At the HSE06+D3 level, Hf$_{2}$S$_{6}$Sn (No. 164) (at 1 GPa) shows a theoretical band gap of 1.84 eV.

As measured, BaMoO4 (I41/a) has an optical gap of 4.43 eV (at an unstated temperature, by optical absorption, on a single crystal). According to AM05, scheelite-type BaMoO4 (I41/a) (+1.5% biaxial strain in the (001) plane) has a theoretical band gap of 4.08 eV.

According to DFT-r2SCAN, AlHKSb (No. 160) (+1% biaxial strain in the (0001) plane) has a static dielectric constant of 9.3.

According to rVV10, tin sesquioxide (Sn$_{2}$O$_{3}$) (No. 12) (-2% biaxial strain in the (001) plane) (remark: without LO-TO splitting) has a highest zone-center phonon of 619 cm-1.

According to MACE-MPA-0 (machine-learned potential), MgNi$_{5}$ (No. 65) (remark: without LO-TO splitting) has a highest zone-center phonon of 317 cm-1.

According to DFT-HSE06, ZrTi3Mo6Cr2 (R3m) has a density of states within about 0.4 eV of the Fermi level of 0.440 states/eV per atom.

At the DFT-r2SCAN level, BiSbTi$_{2}$Zr$_{2}$ (No. 107) shows a formation energy of -0.55 eV/atom.

At the DFT-r2SCAN level, IrPtW$_{2}$ (No. 139) shows a density of states within about 0.2 eV of the Fermi level of 0.550 states/eV per atom, a mean Fermi velocity of 5.414 10⁵ m/s, a Drude plasma energy (mean over directions) of 6.563 eV, a Drude plasma energy (in the basal plane) of 7.076 eV, a Drude plasma energy (along c) of 5.393 eV and a resistivity times mean free path, ρλ (mean over directions) of 8.755 10⁻¹⁶ Ω m².

According to r2SCAN+SOC, CrB-type tungsten monoboride (+0.5% uniaxial strain along [001]) has a density of states within about 0.2 eV of the Fermi level of 0.379 states/eV per atom, a mean Fermi velocity of 6.686 10⁵ m/s, an energy relative to the unstrained cell of 0.308 meV/atom and a uniaxial stress, positive in tension of 2.060 GPa.

At the DFT-r2SCAN level, LaRu$_{4}$Y (No. 216) shows a volume of 18.3 Å³/atom.

At the DFT-r2SCAN level, magnesium nitride chloride (Mg$_{2}$NCl) (No. 194) shows a volume of 13.9 Å³/atom.

According to PET-MAD-S 1.6+D3(BJ) (machine-learned potential), Cl$_{6}$Fr$_{2}$GaTl (No. 225) has a longitudinal speed of sound in a polycrystal of 2.821 km/s, a transverse speed of sound in a polycrystal of 1.501 km/s and an elastic Debye temperature of 159.0 K.